Calculated properties

Na2NiCl5 (No. 107)
functional: DFT (PBEsol)
remark: doubtful: it relaxed to a cell whose proportions differ from the given one's by over 8%
directionally averaged hole effective mass (harmonic mean): 1.389 m₀
maximum local spin moment: 0.649 Bohr magnetons

Se2Te (C2)
functional: M06-SX
remark: doubtful
directionally averaged hole effective mass (harmonic mean): 0.326 m₀

karrooite (MgTi2O5) (No. 63), ε_biax = +1.6% in the (010) plane, all other strains zero
functional: DFT (r2SCAN)
remark: doubtful
directionally averaged hole effective mass (harmonic mean): 1.133 m₀

RbCdCl2Br (P4/mmm), +1% uniaxial strain along [001]
functional: DFT (r2SCAN)
remark: doubtful
directionally averaged hole effective mass (harmonic mean): 0.583 m₀

CS2 (No. 64)
functional: DFT (r2SCAN)
remark: doubtful
directionally averaged hole effective mass (harmonic mean): 1.721 m₀

CsGeTaS5 (P-1), +1.2% biaxial strain in the (001) plane
functional: DFT (PBEsol)
remark: doubtful
directionally averaged hole effective mass (harmonic mean): 0.936 m₀

Zn3AsCl3 (No. 6)
functional: optB88-vdW
directionally averaged hole effective mass (harmonic mean): 0.285 m₀

GeSeTe (No. 1)
functional: r2SCAN+D3(BJ)
remark: doubtful
directionally averaged hole effective mass (harmonic mean): 0.609 m₀

TlSbF4 (No. 5)
functional: DFT (r2SCAN)
remark: doubtful: two programs disagree under PBEsol
directionally averaged hole effective mass (harmonic mean): 1.774 m₀
Poisson's ratio (Voigt–Reuss–Hill average): 0.330
isotropic aggregate VS: 1.116 km s⁻¹
elastic Debye temperature θD: 139.3 K

NaLaTi2O6 (R3)
functional: PBEsol+U
directionally averaged hole effective mass (harmonic mean): 2.467 m₀

Cu6SnMoS8 (F-43m), +5.4% shear strain between [110] and [001]
functional: DFT (r2SCAN)
directionally averaged hole effective mass (harmonic mean): 0.625 m₀
energy relative to the unstrained structure: 5.904 meV/atom
τ: 1.762 GPa

CH3F2NOS (No. 2), pressure: 1 GPa
functional: r2SCAN+D3(BJ)
remark: doubtful: two programs disagree under rVV10
directionally averaged hole effective mass (harmonic mean): 5.596 m₀

Ca2PbI6 (No. 162)
functional: PBEsol+D3(BJ)
directionally averaged hole effective mass (harmonic mean): 0.756 m₀
G_VRH: 10.32 GPa
isotropic Young's modulus in the Voigt–Reuss–Hill (VRH) scheme: 26.58 GPa
elastic constant C11: 36.61 GPa
elastic constant C12: 11.66 GPa

LiZnAs (No. 186)
functional: DFT (PBEsol)
directionally averaged hole effective mass (harmonic mean): 0.150 m₀
G_VRH: 37.57 GPa
isotropic Young's modulus in the Voigt–Reuss–Hill (VRH) scheme: 94.00 GPa
elastic constant C11: 120.0 GPa
elastic constant C12: 57.24 GPa

Au3NbSe3Te (No. 160)
functional: vdW-DF
directionally averaged hole effective mass (harmonic mean): 0.630 m₀

PbZrO3 (No. 55)
functional: DFT (PBEsol)
remark: doubtful
directionally averaged hole effective mass (harmonic mean): 0.662 m₀

BP (No. 194), (0001) plane strained biaxially by -1.5%
functional: rev-vdW-DF2
directionally averaged hole effective mass (harmonic mean): 0.303 m₀
energy relative to the unstrained structure: 12.22 meV/atom
half-trace of the in-plane stress tensor (compression negative): -7.751 GPa

C2H7N3Se2 (No. 2)
functional: r2SCAN+D3(BJ)
remark: doubtful: two programs disagree under rVV10
directionally averaged hole effective mass (harmonic mean): 2.745 m₀

CsBe4As3 (P4/mmm)
functional: PBEsol+D3
directionally averaged hole effective mass (harmonic mean): 0.238 m₀

ZnInGaSe3Te (No. 1), uniaxial [100] strain of +1.2%
functional: DFT (PBEsol)
directionally averaged hole effective mass (harmonic mean): 0.234 m₀
energy relative to the unstrained structure: 0.377 meV/atom
σ_uniaxial (tensile > 0): 0.409 GPa

C14H18Br2At2N2 (No. 2), pressure: 1.5 GPa
functional: DFT (PBEsol)
remark: doubtful
directionally averaged hole effective mass (harmonic mean): 1.660 m₀

SrTaH7 (No. 11)
functional: LMBJ
directionally averaged hole effective mass (harmonic mean): 2.879 m₀

Cs2BaGe2Te4 (No. 12)
functional: DFT (r2SCAN)
directionally averaged hole effective mass (harmonic mean): 0.602 m₀

Ge2H2Cl4 (P21/c)
functional: PBEsol+D3
directionally averaged hole effective mass (harmonic mean): 1.652 m₀

gamma-PbGe4O9, uniaxial [100] strain of +2.4%
functional: DFT (r2SCAN)
remark: doubtful
directionally averaged hole effective mass (harmonic mean): 2.925 m₀

Sr3AsClBr2 (No. 123), (001) plane strained biaxially by +0.5%
functional: TASK
directionally averaged hole effective mass (harmonic mean): 0.522 m₀

FeSi2 (Cmce), at 6 GPa
functional: OFR2
directionally averaged hole effective mass (harmonic mean): 0.267 m₀
measured: FeSi2 (Cmce) at ambient pressure: hole mass = 0.9 m_e (multi-band fit to Udono's measured conductivity)

C10H8N2S2 (No. 14), pressure: 4.5 GPa
functional: HSE06+D3
remark: doubtful
directionally averaged hole effective mass (harmonic mean): 0.963 m₀

Na3Ba3As2Bi (P-62m), at 4.5 GPa
functional: DFT-LDA
directionally averaged hole effective mass (harmonic mean): 0.205 m₀

PbSiOSe2 (No. 19)
functional: BLYP
directionally averaged hole effective mass (harmonic mean): 0.995 m₀

Tl4MnSnF12 (No. 166), ε_biax = +1% in the (0001) plane, all other strains zero
functional: DFT (PBEsol)
directionally averaged hole effective mass (harmonic mean): 2.593 m₀
maximum local spin moment: 2.682 Bohr magnetons
energy relative to the unstrained structure: -0.186 meV/atom
half-trace of the in-plane stress tensor (compression negative): 0.462 GPa

Br (No. 64)
functional: HSE06+D3
remark: doubtful
directionally averaged hole effective mass (harmonic mean): 2.849 m₀